DFT results

* tantalum heminitride (Ta₂N) (P-31m), Ge-on-Ta substitution, 16.7% Ge substitution: LDA N(E) within ~0.4 eV of EF 0.373 states/eV per atom
* Ta2C (P-31m): r²SCAN+SOC N(E) within ~0.2 eV of EF 0.304 states/eV per atom
* Ba3ScFe2O9 (P-3m1): HSE06 N(E) within ~0.4 eV of EF 0.121 states/eV per atom, spin polarization ratio near the Fermi energy 89.96 %, highest spin moment of any atom 3.376 μ_B
* Au₂BaMg₅ (Immm), Ca-on-Mg substitution (2-fold site), 1 in every 20 substituted: optPBE-vdW N(E) within ~0.4 eV of EF 0.567 states/eV per atom
* GaIn₄P₂Sb₃ (P1), neutral In monovacancy (site 2 of 4), relative to the pure elements, supercell of 30 atoms: PET-MAD-S 1.6 (machine-learned potential) formation enthalpy 3.33 eV
* AgRb₂Se₄V (Fddd): r2SCAN volume 31.5 Å3/atom [lab value: volume 30.71 Å³/atom (diffraction)]
* CaCuBi (P63mc), (10-10) surface, 15.9 Å film: HSE06 ionisation energy 4.10 eV
* ordered Cd₀.₅Zn₀.₅O (Pna2₁), (100) surface plane, 8.8 Å thick layer: HISS conduction band minimum below the vacuum level 4.14 eV
* SeZr₂ (P6₃/mmc), (11-20) surface plane, 6.9 Å thick layer: BEEF-vdW calculated energy band gap 0.00 eV
* γ-molybdenum monocarbide (P-6m2), Li-on-Mo substitution, 1 in every 18 substituted: r²SCAN+rVV10 N(E) within ~0.4 eV of EF 0.278 states/eV per atom
* ZrCoZnIn (F-43m), neutral In vacancy, 32-atom cell: r2SCAN average displacement of first-nearest-neighbor atoms away from the defect site -0.608 Å, maximum host-atom displacement 1.133 Å
* AlAs₂Ga₇Sb₆ (Pm), neutral Ga monovacancy (site 7 of 7), calculated in a cell of 32 atoms: r2SCAN calculated energy gap between occupied and unoccupied states 0.000 eV